Calculated properties

DFT (r2SCAN) run on Sr-Pt-Pd compound Sr3PtPd8 (C2/m), neutral strontium vacancy defect (Vac(Sr)) (16-fold site), 36-site supercell finished: density of states N(E) averaged over approximately EF ± 0.4 eV = 0.638 states/eV per atom
WC run on Na3Ba2SrAsSb2 (Amm2) (remark: doubtful: it includes the strain energy of another functional's geometry) finished: enthalpy of formation = -0.94 eV/atom
LAK run on Ca3 Ge1 Ni7 Si1 (R3m) (remark: doubtful: it includes the strain energy of another functional's geometry) finished: enthalpy of formation = -0.23 eV/atom
GAM run on AgAu5Zn3Ga6 (C2/m), far pair finished: density of states N(E) averaged over approximately EF ± 0.4 eV = 0.369 states/eV per atom
SevenNet-0 (machine-learned potential) run on Rh-Co compound Rh4Co (I4/m) (remark: without LO-TO splitting) finished: ω_max(Γ) = 211 cm-1
hybrid DFT (HSE06) run on lanthanum copper aluminum silicide LaCuAlSi2 (I-4m2) (remark: doubtful: it includes the strain energy of another functional's geometry) finished: enthalpy of formation = -0.53 eV/atom
SevenNet-0 (machine-learned potential) run on Sr-Hf-Ir-Al compound SrHfIr2Al (I-4m2) finished: cell volume per atom = 21.1 Å^3/atom
hybrid DFT (HSE06) run on sodium zirconium sulfide NaZrS2 (R-3m), (11-20) surface plane, 5.4 Å thick film (remark: doubtful: it includes the strain energy of another functional's geometry) finished: specific surface energy = 0.69 J/m^2
DFT (r2SCAN) run on La-Zn-Ga compound LaZnGa3 (I4mm), substitutional germanium impurity at the gallium site (Ge(Ga)) (5-fold site), site fraction 1/15 finished: a-axis lattice constant = 4.369 Å, lattice constant c = 10.42 Å, ⟨d⟩ from the doped site to its 5 NNs = 2.607 Å, relative variation of the volume per atom = 0.190 %
DFT (LDA) run on Fe-Pd-Ni compound Fe2PdNi6, thin film exposing the (001) face, thickness t ≈ 7 Å (ordered-cell indices) finished: workfunction = 4.29 eV
DFT (PBEsol) run on (110)-oriented L21 ScPd2Ga surface, 6.7 Å thick film finished: calculated band-gap energy = 0.00 eV
PET-OMat-S (machine-learned potential) run on D022 TiAl3, substitutional indium impurity at the titanium site (In(Ti)), site fraction 1/16 finished: ΔE_sub = 2.79 eV
hybrid DFT (HSE06) run on Cu2MoSe4 (I-42m) finished: calculated band-gap energy = 1.56 eV
DFT (PBEsol) run on Zr2IrP (P21/m), (001) surface, 21.2 Å film finished: workfunction = 2.49 eV
r2SCAN+SOC run on Ta-V compound Ta6V7 (R-3m) (remark: doubtful: it includes the strain energy of another functional's geometry) finished: enthalpy of formation = -0.10 eV/atom
DFT (r2SCAN) run on Ca-Au-Al compound CaAuAl (Pnma) finished: density of states N(E) averaged over approximately EF ± 0.4 eV = 0.404 states/eV per atom
hybrid DFT (HSE06) run on W-Ru-Al compound WRu4Al3 (I4/mmm), (100) surface plane, 4.2 Å thick film (remark: doubtful) finished: density of states N(E) averaged over approximately EF ± 0.2 eV = 0.542 states/eV per atom
DFT (PBEsol) run on CaPt2O4 (P42/mmc) finished: density of states N(E) averaged over approximately EF ± 0.4 eV = 0.609 states/eV per atom
DFT (PBEsol) run on scandium ruthenium germanide Sc6Ru5Ge (Immm) finished: enthalpy of formation = -0.60 eV/atom
DFT (PBEsol) run on Cu2GeS3 (Imm2), I substituting for S (next to 2 Cu and 2 Ge), 1 in 15 finished: density of states N(E) averaged over approximately EF ± 0.4 eV = 0.143 states/eV per atom
DFT (r2SCAN) run on MnAt2 (C2/m), neutral Cu interstitial, 36-atom cell, At-rich (remark: doubtful: it includes the strain energy of another functional's geometry) finished: E_form = 2.59 eV
DFT (r2SCAN) run on Cd2SSe (P-4m2), Br substituting for Se, 1 in 8 finished: a-axis lattice constant = 4.272 Å, lattice constant c = 12.08 Å, ⟨d⟩ from the doped site to its 4 NNs = 2.882 Å, relative variation of the volume per atom = 1.878 %
HSE12 run on (001)-oriented Ag1 S2 Sb1 surface (P2/c), 10.8 Å thick film finished: calculated smallest direct gap = 2.354 eV [measured: bulk Ag1 S2 Sb1 (miargyrite, monoclinic, Cc): band gap 1.72 eV (powder, diffuse reflectance spectroscopy)]
HISS run on (010)-oriented Pb1 S1 Sn1 Te1 surface (Cm), 10.7 Å thick film finished: valence band maximum below the vacuum level = 4.82 eV